Q: What does GGA-PBEsol give for TiTaC (space group Imma)?
A: The cell length a is 6.164 Å, the length of lattice vector b is 6.197 Å, the cell length c is 8.283 Å, the density is 10.11 g cm⁻³, the average distance from each atom to its closest neighbor is 2.110 Å and the shortest interatomic distance d_min is 2.107 Å.

Q: What does GGA-PBE give for trigonal ordered W₀.₅Mo₀.₅Al₅ (space group P312)?
A: The cell length a is 4.913 Å and the cell length c is 8.881 Å.

Q: What does GGA-PBE give for monoclinic GeSiN₂O (space group Cm)?
A: The cell length a is 5.674 Å, the length of lattice vector b is 9.167 Å, the cell length c is 5.034 Å and the β angle of the conventional unit cell is 90.52 deg.

Task: estimate the GGA-PBEsol result for L21 ZrCu₂Al.
Answer: cell length a 6.169 Å, density 6.941 g cm⁻³, average distance from each atom to its closest neighbor 2.671 Å and shortest interatomic distance d_min 2.671 Å
Experimentally, ZrCu2Al (Fm-3m) has a = 6.215 Å (Cu2MnAl type).

Q: What does GGA-PBE give for a sheet of SiTe2?
A: The cell length a is 3.800 Å and the vertical distance between the top and bottom atoms is 3.252 Å.

Q: What does r²SCAN give for orthorhombic TaTi₃Si₄ (space group Pmmm)?
A: The cell length a is 3.580 Å, the length of lattice vector b is 4.377 Å and the cell length c is 7.551 Å.

Task: estimate the LDA result for Al_B (next to 2 B, 2 Co, 3 Fe and 2 Ni) in monoclinic Fe₂CoNiB₄ (space group Pm) (25% Al).
Answer: cell length a 4.254 Å, length of lattice vector b 2.750 Å, cell length c 5.934 Å, average distance from the dopant site to its 9 nearest neighbors 2.342 Å and change in cell volume per atom 16.04 %

Q: What does GGA-PBEsol give for cubic cesium tin chloride?
A: The cell length a is 5.512 Å, the density is 3.549 g cm⁻³, the average distance from each atom to its closest neighbor is 2.984 Å and the avg. distance from Sn to its 6 NNs is 2.756 Å.
As measured, it has a = 5.589 Å (powder XRD). As measured, CsSnCl3 (monoclinic, P21/c) has a density of 3.46 g/cm³ (single crystal, X-ray density).

Q: What does GGA-PBEsol give for a (100) film of Pt2GeSi (about 10 Å thick ({110} on the underlying tetragonal axes))?
A: The cell length a is 4.905 Å, the length of lattice vector b is 5.003 Å, the average distance from each atom to its closest neighbor is 2.448 Å and the vertical distance between the top and bottom atoms is 7.656 Å.

Q: What does GGA-PBE give for tetragonal Cs₂FI (space group P4/mbm)?
A: The cell length a is 8.996 Å, the cell length c is 4.270 Å, the density is 3.956 g cm⁻³, the average distance from each atom to its closest neighbor is 3.196 Å and the avg. distance from F to its 4 NNs is 2.924 Å.

Task: estimate the GGA-PBE result for a (110)-oriented film of W (tungsten) (about 11 Å thick).
Answer: cell length a 3.183 Å, length of lattice vector b 4.501 Å, average distance from each atom to its closest neighbor 2.705 Å and vertical distance between the top and bottom atoms 8.860 Å

Q: What does r²SCAN give for Sn substituting for In in zinc-blende InSb (space group F-43m) (1 in 16)?
A: The cell length a is 6.581 Å, the average distance from the dopant site to its 4 nearest neighbors is 2.870 Å and the change in cell volume per atom is 1.052 %.